| crystal | space group | system | functional | remark | net moment [μB/atom] | experimental value |
|---|---|---|---|---|---|---|
| Pd4FePt3 | I4/mmm, tetragonal | - | GGA-PBEsol | - | 0.62 | - |
| La2FeScO6 | P4/mmm, tetragonal | at 5 GPa | GGA-PBEsol | - | 0.24 | - |
| Fe3Li3Se4 | Cm, monoclinic | ε_biax = -1.5% in the (001) plane | GGA-PBEsol | - | 0.32 | - |
| Sr3CaCo2O6 | Cm, monoclinic | - | r²SCAN | - | 0.00 | - |
| VNiSi | F-43m, cubic | ε_biax = +1.5% in the (111) plane | LDA | - | 0.30 | - |
| FeCoB2 | Pmn21, orthorhombic | +2.4% [001]/[100] shear strain | GGA-PBE | - | 0.28 | - |
| TiBiFe2O6 | R3, rhombohedral | - | HSE06 | - | 0.10 | - |
| Mn2Ta2O7 | Fd-3m, cubic | - | GGA-PBE | not the ground state | 0.91 | - |
| FeCu3Cd10 | P63/mmc, hexagonal | - | GGA-PBE | - | 0.15 | - |
| MnPtNi6 | P4/mmm | - | r²SCAN | - | 1.04 | - |
| NdFeNi4 | P-6m2, hexagonal | under uniaxial strain of -2.4% in the [0001] direction | GGA-PBEsol | - | 1.12 | unstrained NdFeNi4 (alloy, P6/mmm): saturation moment per atom 1.217 μB (4.2 K, magnetization) |
| Cs2IrCl6 | Fm-3m | - | GGA-PBE | - | 0.11 | - |
| MnCoSn4 | I422, tetragonal | - | GGA-PBEsol | not the ground state | 0.46 | - |
| PbCrO4 | P21/c | - | PBE+U | - | 0.00 | - |
| VPd3 | Pm-3m, cubic | - | GGA-PBE | not the ground state | 0.32 | - |
| MnCoAgSn | F-43m, cubic | - | GGA-PBEsol | - | 1.06 | - |
| NiB | P63/mmc | on the lattice of RhB | LAK | - | 0.00 | - |
| Li3Fe3OF7 | Cc, monoclinic | - | PBE+U | - | 0.00 | - |
| LiLa2RuO6 | P21/c | - | GGA-PBE | - | 0.30 | - |
| Fe3Co2Pd | P4/mmm, tetragonal | lattice parameters set to Fe3Co2Ni values | GGA-PBEsol | - | 1.99 | - |
| xifengite (Fe5Si3) | - | ε_biax = -1.2% in the (0001) plane | GGA-PBEsol | - | 0.85 | unstrained Fe5Si3 (D8_8 (Mn5Si3 type), P63/mcm): saturation moment per atom 0.606 μB (0 K) |
| Mn2Ni4ZnGe | C2/m, monoclinic | - | LDA | - | 1.02 | - |
| Fe2CoPd | P4/mmm | - | GGA-PBEsol | - | 1.85 | - |
| VSnTe4 | P2/m, monoclinic | lattice parameters set to VPtTe4 values | rVV10 | - | 0.17 | - |
| SrMn2As2 | P-3m1, trigonal | ε_biax = +2% in the (0001) plane | r²SCAN | not the ground state | 1.68 | - |
| NiV2O6 | P-1, triclinic | under uniaxial strain of +2% in the [001] direction | GGA-PBEsol | - | 0.22 | - |
| FePtPdNi | R3m, rhombohedral | ε_biax = -1% in the (10-10) plane | GGA-PBEsol | - | 1.00 | - |
| CoPd | R-3m | - | GGA-PBE | - | 1.07 | CoPd (Fm-3m): saturation moment per atom 1.16 μB (extrapolated to 0 K and infinite field, magnetic induction) |
| ScBiFe2O6 | R3, rhombohedral | ε_biax = -1.5% in the (0001) plane | LDA | - | 0.59 | - |
| NiSnO2Cl2 | - | sheet, uniaxial Δa/a0 = +1.5% at fixed transverse dimensions, with a the shortest lattice vector | PBE+U | - | 0.33 | - |
| Fe2GaB2 | Cmmm, orthorhombic | - | LDA (VWN) | - | 0.49 | - |
| CaMnSn | P4/nmm | - | LDA | not the ground state | 1.26 | - |